Computed values

Compound  Symmetry  System  experiment  Functional  Remark  Result
TaPbPCl  -  nanosheet  -  DFT-PBE  -  average DOS within approximately ±0.2 eV of the Fermi level 0.314 states/eV per atom
Ge2VSbSe5  P3m1  -  -  rVV10  -  E_form -0.31 eV per atom
Ta6CN2  P312  (10-10) in-plane biaxial strain of +0.8%  -  r²SCAN+rVV10  -  calculated electronic band gap 0.00 eV
Sn2GeSi  P-4m2  -0.5% uniaxial strain along [110]  -  DFT-PBE  -  atomic volume 28.9 Å^3/atom
Ni2In-type CaH2  P63/mmc  -  CaH2 (orthorhombic, Pnma): density = 1.902 g/cm³  DFT-PBEsol  -  density ρ 2.175 g/cm3; average nearest-neighbor distance ⟨d_NN⟩ 2.302 Å; length of lattice vector a 3.781 Å; unit-cell edge length c 5.192 Å; min. NN distance for Ca 2.183 Å
CuNbO3  R-3c  -  CuNbO3 (C2/m): volume = 13.54 Å³/atom (diffraction)  DFT-r2SCAN  -  atomic volume 11.0 Å^3/atom
LiMgN  Pnma  -3% biaxial strain in the (100) plane  -  DFT-PBEsol  -  lowest optical phonon frequency at Γ (imaginary shown as negative) 172.4 cm⁻¹; one-third of the trace of the high-frequency dielectric tensor 5.006
Au2ZnSnSe4  I-42m  -  -  RPBE  doubtful  average DOS within approximately ±0.2 eV of the Fermi level 0.130 states/eV per atom
Pb3ZrSn2O9  Pmm2  (001) in-plane biaxial strain of +0.5%  -  DFT-r2SCAN  -  atomic volume 14.1 Å^3/atom
Pb2CGe  R3m  -  -  rSCAN  -  average DOS within approximately ±0.2 eV of the Fermi level 0.254 states/eV per atom; Fermi velocity averaged over the Fermi surface 5.674 10⁵ m/s
Cd5SSe2Te2  Imm2  -  -  DFT (LDA)  -  calculated minimum direct energy gap 0.349 eV
TaV3O8  Cmmm  -0.8% biaxial strain in the (100) plane  -  DFT-PBEsol  -  net spin moment 0.33 μ_B/atom